DFT results

- hexagonal ZrO, (0001) plane strained biaxially by +1.5%, remaining dimensions unchanged: PBEsol DOS within ~0.2 eV of EF 0.067 states/eV per atom, strain energy per atom 7.787 meV atom⁻¹, average in-plane stress (tensile positive) 6.618 GPa
- CIN (Pmmn): SevenNet-l3i5+D3(BJ) (machine-learned potential) (remark: doubtful: it relaxed to a cell whose proportions differ from the given one's by over 8%) cell volume per atom 26.0 Å³ per atom
- orthorhombic CO2 (Pbcn), pressurized to 2 GPa: HSE06+D3 lattice parameter a 4.590 angstrom, b 6.062 angstrom, unit-cell parameter c 5.634 angstrom, D_calc 1.865 g/cm3, nearest-neighbor distance averaged over all atoms 1.161 angstrom, smallest first-neighbour distance of oxygen 1.161 angstrom [observed: CO2 (solid, Pa-3) at ambient pressure: density 1.53 g/cm³ (solid)]
- hexagonal Pd5Pt (P-62m): PBEsol DOS within ~0.2 eV of EF 2.228 states/eV per atom
- monoclinic NpSi2 (C2/c), (010) plane strained biaxially by +3%, remaining dimensions unchanged: N12 DOS within ~0.4 eV of EF 1.695 states/eV per atom, highest spin magnetic moment among all atomic sites 3.558 Bohr magnetons
- hexagonal PbTi4C2Se (P-6m2): optB86b-vdW DOS within ~0.2 eV of EF 0.480 states/eV per atom
- monoclinic CBr2OS (P21/c): rMS-RPBEl computed minimum direct band gap 2.737 eV
- V2Pt3S4Se6 (P3m1), +1.5% biaxial strain in the (0001) plane: rev-vdW-DF2 DOS within ~0.4 eV of EF 0.503 states/eV per atom, spin polarization near the Fermi level 66.81 %, highest spin magnetic moment among all atomic sites 1.398 Bohr magnetons, strain energy per atom 3.435 meV atom⁻¹, average in-plane stress (tensile positive) 1.762 GPa
- tetragonal Ni2IrWGe2 (P4mm): PET-OMat-S (machine-learned potential) GH 60.23 GPa, E_Hill 164.7 GPa, elastic stiffness coefficient c11 245.7 GPa, elastic stiffness coefficient c12 184.9 GPa, elastic stiffness coefficient c13 173.2 GPa, elastic stiffness coefficient c33 320.6 GPa
- ZrFeRhIn (F-43m): MACE-MPA-0 (machine-learned potential) (remark: without LO-TO splitting) highest-frequency Γ mode without LO–TO splitting 174 cm-1
- rock-salt ZnO (Fm-3m): PET-OMat-S (machine-learned potential) cell volume per atom 10.2 Å³ per atom [observed: ZnO (P63mc): volume 11.90 Å³/atom (298 K, diffraction)]
- tetragonal NbScO4 (P-4m2): PBEsol cell volume per atom 10.4 Å³ per atom
- HgAl2Po4 (I-4): PBEsol formation energy per atom -0.14 eV/atom
- monoclinic Be3Pb3S2Se4 (Cm), ε = +1.5% along [010], all other strain components zero: TASK hole eff. mass (directional harmonic avg.) 0.746 mₑ
- rhombohedral B5P2Bi2Sb (R3m), -3.6% biaxial strain parallel to (11-20): PET-OMat-S (machine-learned potential) cell volume per atom 15.8 Å³ per atom
- cubic AlFe (Pm-3m), -0.8% biaxial strain parallel to (111): r2SCAN+SOC DOS within ~0.2 eV of EF 1.033 states/eV per atom, highest spin magnetic moment among all atomic sites 0.865 Bohr magnetons, largest single-atom μ_orb (magnitude) 0.043 Bohr magnetons [observed: unstrained AlFe (Pm-3m): ordered moment 0 μB (for Fe)]
- monoclinic Cu2AgS2O10 (C2/m), ε = -3% along [010], all other strain components zero: PBEsol strain energy per atom 3.054 meV atom⁻¹, uniaxial stress σ (positive in tension) -2.107 GPa
- hexagonal NiRuCo4 (P-6m2): r2SCAN+rVV10 net magnetization 1.27 Bohr magnetons per atom
- Co2AlInO8 (P-1), spins ferromagnetic: HSE06 highest spin magnetic moment among all atomic sites 0.614 Bohr magnetons
- monoclinic Sn2TaS6 (C2/m): MS-PBEl computed band-gap energy 0.00 eV
- orthorhombic CrK2Se2 (Ibam): PET-OMat-S (machine-learned potential) (remark: not the ground state) GH 6.74 GPa, E_Hill 18.35 GPa, Hill-averaged Poisson ratio 0.361, polycrystalline longitudinal elastic wave velocity vl 3.171 km s⁻¹, S-wave velocity of the polycrystalline material 1.479 km s⁻¹, θD^el 157.7 K
- orthorhombic Rh5Pd3Cr (Imm2): r²SCAN (remark: doubtful) net magnetization 0.11 Bohr magnetons per atom
- monoclinic C4H10Cl2N10Zn (C2/c), +3.6% biaxial strain parallel to (001): HSE06+D3 computed band-gap energy 5.71 eV
- cubic BiSrPbSbO6 (F-43m): PET-MAD-S 1.6 (machine-learned potential) (remark: without LO-TO splitting) highest-frequency Γ mode without LO–TO splitting 746 cm-1